RPBE run on La2Pt7Al12 [P-6] (remark: +2.54 eV on another face) finished: C adsorption energy minus CH3 adsorption energy (RPBE) = 1.91 eV
r2SCAN+rVV10 run on FeTaTe3 [P2_1/m] finished: barrier height for layer gliding = 4.29 meV/Å^2, sliding energy barrier (higher value if there are two interlayer gaps) = 4.29 meV/Å^2
r²SCAN run on Cu8Ga7NbO16 [P1] finished: ΔEf = -1.35 eV/atom
r²SCAN run on NaLaNi [Cmcm] finished: volume = 29.3 A^3/atom
HSE run on Cu2GeSe2S [Cc] finished: magnetic moment per atom = 0.00 Bohr magnetons per atom
r²SCAN run on Ta3Zn3N [Fd-3m], (111) surface finished: surface energy σ = 2.20 J m-2
r²SCAN run on Ag16Cd8GeSi7S32 [Cm], (010) slab (remark: perhaps lowered by a distortion) finished: surface energy σ = 0.53 J m-2
the study of adsorption in HSE06 (starting from r2SCAN+rVV10's structures) run on vulcanite CuTe [Pmmn], (001) slab finished: energy of hydrogen adsorption with the Heyd–Scuseria–Ernzerhof (HSE06) functional = 0.73 eV, E_ads of CH3 (HSE06) = 1.77 eV, HSE06 adsorption energy of H relative to that of CH3 = -1.04 eV
r²SCAN run on Pb2SbI [R-3m], (0001) surface finished: IP = 4.63 eV
r2SCAN, against HSE06's band edges run on AgHgPO4 [Fdd2], substitutional nitrogen impurity at the oxygen site (N_O) finished: depth ΔE of the deepest defect level from the closer of Ec and Ev = 0.69 eV, dopant acceptor ionization energy EA − EV = 1.18 eV
r²SCAN run on MgZnSi2P4 [I-4], (100) surface finished: surface energy σ = 1.07 J m-2
r²SCAN run on SrMg6Si2 [P4/mmm], (112) slab finished: r2SCAN energy change on adsorption of H2 without dissociation = -0.10 eV
r2SCAN+rVV10 run on Ba3SiS5 [Pnma], (011) slab finished: IP = 4.23 eV
r2SCAN, harmonic run on TiS [P63/mmc] finished: min ω_opt(Γ) (r2SCAN, < 0 if imaginary) = 244 1/cm, max. phonon frequency at q = 0 (r2SCAN, without NAC) = 347 1/cm, min. cell-doubling phonon freq. (r2SCAN, imaginary as negative) = 66 1/cm, wavenumber of the largest imaginary mode at the r²SCAN level (written as negative, 0 if absent) = 0 1/cm, highest frequency in the r²SCAN phonon dispersion = 381 1/cm, ⟨ωph⟩ (r2SCAN) = 259 1/cm
RPBE run on MgTiPt2 [Fm-3m], (110) slab finished: O adsorption energy (RPBE) = -1.02 eV
r²SCAN run on YNiSi2 [Cmcm] finished: average energy of a set of vacancies = 1.80 eV
r2SCAN with the RPA's correction run on VSiO3 [C2/c], neutral oxygen-site vacancy (v_O) finished: RPA-corrected oxygen vacancy formation energy = 5.62 eV
r²SCAN run on AgTa3O8 [Ibam] finished: magnetic moment per atom = 0.00 Bohr magnetons per atom
r²SCAN run on PdN6O14 [P2_1/c] finished: magnetic moment per atom = 0.00 Bohr magnetons per atom
HSE run on SrY2Se4 [Pnma] finished: ΔEf = -2.20 eV/atom
r2SCAN+rVV10 run on Cd2SiCAs4 [I-4] finished: magnetic moment per atom = 0.00 Bohr magnetons per atom
r²SCAN run on Ba2In [Pnma] finished: average energy of a set of vacancies = 0.78 eV
r²SCAN run on Ba4Mg [C2/m], (20-1) slab (remark: on the first side of (20−1), N next to Ba, H to Ba and Mg) finished: r2SCAN energy of NH3 fragments coadsorbed on neighboring sites = -1.74 eV
r²SCAN run on G-phase Hf6Co16Si7 finished: mass density = 10.20 g/cm³, energy above the convex hull of competing phases = -65 meV/atom, E_coh = 5.66 eV/atom, Fermi-level density of states = 0.39 per eV per atom
r²SCAN run on Y15CoSe16S16 [P1] finished: volume = 24.4 A^3/atom
r2SCANh run on Ga17SbO18(AsO4)6 [P1] finished: volume = 11.6 A^3/atom
r²SCAN run on Ta2ZnGa5 [P-4m2], (112) surface finished: work function = 4.27 eV
r²SCAN run on Cd2ZnSe3 [Imm2] finished: bulk modulus B = 55 GPa
r²SCAN run on Zr5O2N [C2/c], (311) slab finished: r2SCAN energy change on adsorption of H2 without dissociation = -0.48 eV
r2SCAN+rVV10 run on Hf2TcIn [P4/mmm] finished: mass density = 12.35 g/cm³, energy above the convex hull of competing phases = -12 meV/atom, E_coh = 6.13 eV/atom, Fermi-level density of states = 0.22 per eV per atom
r²SCAN run on 1T-ZrS2 [P-3m1] finished: shear modulus G = 20 GPa, E = 47 GPa
r²SCAN run on Y2CrSbO7 [Imma] (remark: the magnetic order is undecided) finished: magnetic moment per atom = 0.27 Bohr magnetons per atom [experiment: Y2CrSbO7 (pyrochlore, Cr/Sb disordered, Fd-3m): saturation moment per atom 0.2355 μB (powder, in a saturating field, SQUID magnetometry)]